r2SCAN predicts that Sr6Cu3N5 [P42mc] has a cell volume per atom of 19.5 Å³ per atom. In the lab, Sr6Cu3N5 (P42mc) shows a volume of 19.63 Å³/atom (diffraction).
r2SCAN+U predicts that CuAs2O6 [C2/m] has a shear modulus of 46 GPa and a modulus of elasticity in tension of 126 GPa.
HSEsol predicts that MnInAlSe4 [I-4] has a computed band gap Eg of 2.55 eV.
r2SCAN gives TaNbO5 [Pnma] a self-trapped hole level depth of 1.95 eV and a self-trapping energy for holes of 0.691 eV.
r2SCAN, against HSE06's band edges gives interstitial Li in Mg2GeSiN4 [Pmn21] a donor ionization energy of 0.54 eV and an ionisation energy of the defect's deepest level with respect to the closer band edge of 0.54 eV.
HSE06 gives LaBiOSe2 [P4/nmm] a computed smallest direct gap of 1.06 eV and a computed SOC-corrected band gap of 0.47 eV.
r2SCAN predicts that the W24Mo7Sn (111) surface [Fm-3m] has an E_surf of 3.25 J m-2.
r2SCAN+rVV10 gives ordered LaI1.5Cl1.5 [Cm] a formation energy from the elements of -2.28 eV per atom.
PBEsol predicts that the Ti2Te (001) surface [Pnma] has an E_surf of 1.32 J m-2.
r2SCAN predicts that the (0001) surface of UNi6Ge4 [P-6m2] (slab: large) has a DFT-r2SCAN adsorption energy of atomic fluorine of -2.06 eV.
HSE06, as a correction to r2SCAN+rVV10 predicts that the CdGaSbTe (010) surface [Pmn21] (against: TiO2) has a HSE06-calculated ionization energy (IE) of 4.90 eV and an E_vac − EC (HSE06) of 3.66 eV.
HSE06 gives Mo2O3 [R-3c] a total magnetic moment per atom of 0.00 μB per atom.
r2SCAN predicts that CaYO2(O2) [Cm] has a computed band gap Eg of 0.55 eV.
r2SCAN predicts that Ti3C2 [P-3m1] has a shear modulus of 52 GPa and a modulus of elasticity in tension of 141 GPa.
r2SCAN gives the Cs2Ag3Bi2 (0001) surface [R-3m] a vacuum work function of 3.29 eV.
r2SCAN predicts that the RhIr4 (101) surface [I4/m] has an E_surf of 3.08 J m-2.